DFT results

PBEsol predicts that VZnAgSO3 (space group P1, No. 1) has a bulk modulus of 43 GPa.

PBEsol gives Ag5Pt (space group Cmmm, No. 65) a calculated density of 12.48 g/cm³, an average nearest-neighbor distance ⟨dNN⟩ of 2.822 Å, a lattice constant a of 4.058 Å, a b-axis length of 11.99 Å, a cell parameter along the c axis of 4.016 Å and a ⟨dNN⟩ (Ag site, 12-fold coordination) of 2.846 Å.

SG4 predicts that Sn2Pt3S2 (space group R-3m, No. 166) has a mean atomic volume of 19.5 Å³ per atom.

PBEsol predicts that ordered Cd0.2Zn0.8S (space group R3m, No. 160) has a calculated Eg^dir of 1.530 eV. Measurements on Cd0.2Zn0.8S (alloy, F-43m) find a band gap of 3.25 eV (film, 190 nm, optical absorption).

r2SCAN gives AlGaB2P4 (space group Amm2, No. 38) an enthalpy of formation of -0.31 eV/atom.

AM05 predicts that BiMg2S (space group R-3m, No. 166) has a wavenumber of the lowest-lying optical phonon at the Brillouin zone centre (negative if imaginary) of 90.91 cm^-1.

PET-OMat-S (machine-learned potential) predicts that Ba2Sb (space group Fm-3m, No. 225) has a mean atomic volume of 47.4 Å³ per atom.

HSE06 predicts that ZrTl2F6 (space group P-3m1, No. 164) (+3% equibiaxial strain in (0001), other strain components zero) has a calculated E_gap of 6.13 eV.

N12 gives BeCaBaSb2 (space group Cmc2_1, No. 36) a wavenumber of the lowest-lying optical phonon at the Brillouin zone centre (negative if imaginary) of 50.69 cm^-1.

PBEsol predicts that chalcostibite CuSbS2 (space group Pnma) (-0.8% biaxial strain in the (001) plane) has a mean atomic volume of 19.8 Å³ per atom. When unstrained CuSbS2 (Pnma) is measured, the volume is 20.69 Å³/atom (diffraction).

vdW-DF3-opt1 gives Ge7S2SeTe4 (space group R3m, No. 160) a calculated Eg^dir of 0.545 eV.

PET-MAD-S 1.6 (machine-learned potential) predicts that ZnSnS2 (space group P3m1, No. 156) has a wavenumber of the lowest-lying optical phonon at the Brillouin zone centre (negative if imaginary) of 50.97 cm^-1.

HSE06 predicts that Ti2LiAs3 (space group P-4m2, No. 115) has a C33 of 199.7 GPa, a C44 of 29.72 GPa, a Poisson's ratio (Hill) of 0.293, an isotropic aggregate VP of 5.623 km/s, an aggregate shear-wave velocity VS of 3.041 km/s and a ΘD (elastic) of 400.6 K.

HISS predicts that Sn2Ni2ScLa (space group P-3m1, No. 164) (external pressure of 2 GPa) has a mean atomic volume of 20.3 Å³ per atom.

PBEsol predicts that Al2GaBN4 (space group I-42m, No. 121) (external pressure of 9 GPa) has a mean atomic volume of 9.0 Å³ per atom.

MACE-MPA-0 (machine-learned potential) predicts that Sn3Pd2 (space group P-3m1, No. 164) (remark: without LO-TO splitting) has a highest-frequency Γ mode without LO–TO splitting of 126 cm^-1.

HSE06 predicts that Rb2AsCl5 (space group I4mm, No. 107) has a calculated Eg^dir of 4.367 eV.

PBEsol gives AlBSb2 (space group P-4m2, No. 115) a mean atomic volume of 23.0 Å³ per atom.

HSE06 gives SrAu2AlSn (space group Imm2) a mean atomic volume of 23.4 Å³ per atom.

GFN1-xTB (tight binding) gives Al3InP2SbAs (space group Amm2, No. 38) a mean atomic volume of 23.0 Å³ per atom.

LDA predicts that Y2CdO4 (space group Cmcm, No. 63) has an average electron effective mass of 0.38 m_0.

AM05 gives KNaSn2Bi2 (space group P4mm) an enthalpy of formation of -0.14 eV/atom.

HSEsol gives Ni2ZnCa2 (space group Immm, No. 71) (+1.6% equibiaxial strain in (100), other strain components zero) an average DOS within approximately ±0.2 eV of the Fermi level of 0.379 states/eV per atom, an E_strain of 3.640 meV/atom and an average in-plane stress (tensile positive) of 1.932 GPa.

optB86b-vdW gives spinel Al2MgSe4 a mean atomic volume of 22.4 Å³ per atom.